DFT results

PW91 run on ZrTeSe, two-dimensional crystal finished: vacuum work function = 5.0 eV
PBEsol+D3(BJ) run on CuBr2 in C2/m, two-dimensional crystal, 4 layers finished: vacuum work function = 5.8 eV
DFT-LDA run on GeC(11-20) surface in R-3m, 9.8 Å film finished: vacuum work function = 4.8 eV
DFT (PBE) run on Si2CGe(11-20) surface in P3m1, 8.7 Å film finished: vacuum work function = 4.4 eV
vdW-DF-C09 run on GeSb2Se4(11-20) surface in R-3m, 5.8 Å film finished: vacuum work function = 5.2 eV
r2SCAN meta-GGA run on SrCu2Sb2 in P4/nmm, (100) surface, 6.9 Å film finished: vacuum work function = 4.2 eV
DFT (PBEsol) run on rock salt ScSe(001) surface, 10.8 Å film finished: vacuum work function = 3.3 eV
DFT (PBE) run on Cu2Sb in P4/nmm, (001) surface, 6.1 Å film finished: vacuum work function = 4.8 eV
DFT (PBE) run on MnP-type PdSi(010) surface, 5.2 Å film finished: vacuum work function = 4.5 eV
PBE+D3(BJ) run on SrAg2AlSb in I4mm, (100) surface, 8.9 Å film finished: vacuum work function = 3.5 eV
DFT-LDA run on TiCrTe4 in C2/m, sheet, 1 layer finished: vacuum work function = 5.2 eV
DFT (PBEsol) run on LiNiO2(001) surface in I4_1/amd, 6.3 Å film finished: vacuum work function = 5.1 eV
DFT (PBE) run on awaruite (Ni3Fe), (111) slab, 6.1 Å film finished: vacuum work function = 5.0 eV
HSE03 run on MgGeN2 in R-3m, (10-10) surface, 4.3 Å film finished: vacuum work function = 5.0 eV
vdW-DF-C09 run on NiSi(100) surface in Pmmn, 7.4 Å film finished: vacuum work function = 4.8 eV [measured: NiSi (Pnma): work function = 4.7 eV]
optB88-vdW run on body-centered cubic Ta(110) surface, 13.9 Å film finished: vacuum work function = 5.1 eV [measured: work function = 4.74 eV (single crystal, (110) face, value recommended in a review of measurements)]
DFT (PBEsol) run on RhCuAl4(100) surface in I422, 12.1 Å film finished: vacuum work function = 4.3 eV
DFT-LDA run on Li2AgPb(110) surface in F-43m, 9.4 Å film finished: vacuum work function = 4.2 eV
HSE06 hybrid DFT run on CuScAsCl in R3m, two-dimensional crystal, 1 layer (remark: doubtful: this k-mesh is coarse for a metal) finished: vacuum work function = 3.7 eV
DFT (PBE) run on Nb2CN(11-20) surface in P3m1, 9.8 Å film finished: vacuum work function = 3.9 eV
DFT (PBEsol) run on ordered Ta0.5Nb0.5N(100) surface in Imm2, 4.4 Å film finished: vacuum work function = 4.1 eV
DFT (PBEsol) run on Ta2ReRu(110) surface in Fm-3m, 4.5 Å film finished: vacuum work function = 4.5 eV
DFT-LDA run on simple cubic Ge(001) surface in Pm-3m, 13.5 Å film finished: vacuum work function = 4.6 eV [measured: Ge (diamond, Fd-3m): work function = 4.7 eV ((001) face, UPS)]
r2SCAN meta-GGA run on Hf2Zr2CN3(11-20) surface in R3m, 6.4 Å film finished: vacuum work function = 3.1 eV